Calculated properties

Zn₂GaIn₃O₈ in No. 166, +2.4% biaxial strain in the (0001) plane by AM05 → mean atomic volume 12.6 Å³ per atom
CaCd₂P₂ in No. 164 by PBEsol → mean atomic volume 21.7 Å³ per atom; vs observed: volume 22.28 Å³/atom (diffraction)
RuIrGe in No. 194 by PW91 → mean atomic volume 14.6 Å³ per atom
LiAsSe₂ in No. 12, started as P-1 by PET-MAD-S 1.6 (machine-learned potential) → mean atomic volume 22.4 Å³ per atom; vs observed: LiAsSe2 (Cc): volume 21.74 Å³/atom (100 K, diffraction)
ZrSnSe4 in P-4m2, at 1 GPa by LDA → mean atomic volume 23.7 Å³ per atom
TaNbMo₄P₆ in No. 8, -4.5% biaxial strain in the (100) plane by PET-OMAD-S (machine-learned potential) → mean atomic volume 14.0 Å³ per atom
Mg₃Zn₅O₈ in No. 6, -1% biaxial strain in the (001) plane by PET-MAD-S 1.6 (machine-learned potential) → mean atomic volume 12.3 Å³ per atom
Fe4Co2PtNi in Amm2, -3.6% uniaxial strain along [100] by PET-OMat-S (machine-learned potential) (remark: doubtful: it relaxed to a cell whose proportions differ from the given one's by over 8%) → mean atomic volume 12.0 Å³ per atom
BaCaZr2O6 in Fm-3m by PBEsol → mean atomic volume 14.2 Å³ per atom
Sn₄S₅Se₃ in No. 8, Cm order with 50% unlike pairs by PBE+D3(BJ) → mean atomic volume 23.7 Å³ per atom
MgCu₂ Laves phase, at 5 GPa by SevenNet-l3i5 (machine-learned potential) → mean atomic volume 13.8 Å³ per atom; vs observed: MgCu2 (Fd-3m) at ambient pressure: volume 14.42 Å³/atom (diffraction)
RuCoNiSi₆ in No. 156, -0.75% biaxial strain in the (0001) plane by PET-OMat-S (machine-learned potential) → mean atomic volume 13.7 Å³ per atom
Sn2BrI3 in P3m1 by SevenNet-l3i5+D3(BJ) (machine-learned potential) → mean atomic volume 38.6 Å³ per atom
Ge₇Si in No. 156, +2% biaxial strain in the (0001) plane by r2SCAN → mean atomic volume 23.2 Å³ per atom
InSbTe₃ in No. 160, +2% uniaxial strain along [11-20] by PBE+D3(BJ) → mean atomic volume 31.0 Å³ per atom
ZrSiO₄ in No. 14 by PET-OMAD-S (machine-learned potential) → mean atomic volume 10.0 Å³ per atom; vs observed: ZrSiO4 (I41/amd): volume 10.86 Å³/atom (diffraction)